WC gives chalcopyrite AgAlSe2 (I-42d) (-0.5% uniaxial strain along [001]) a calculated minimum direct energy gap of 1.038 eV. When unstrained AgAlSe2 (I-42d) is measured, the band gap is 2.55 eV.
HSE12s predicts that Cs3 F1 O4 S1 (I4/mcm, #140) has a calculated minimum direct energy gap of 7.326 eV.
HSE06 hybrid DFT predicts that rubidium yttrium indium bromide (RbYIn₂Br₆) (R3, #146) has a calculated minimum direct energy gap of 4.240 eV and a harmonic mean of the directional hole effective masses of 1.332 m₀.
evGW0@r2SCAN predicts that Ge3 N8 Si3 (R3, #146) (under biaxial strain of -1.5% in the (0001) plane) has a calculated minimum direct energy gap of 5.479 eV.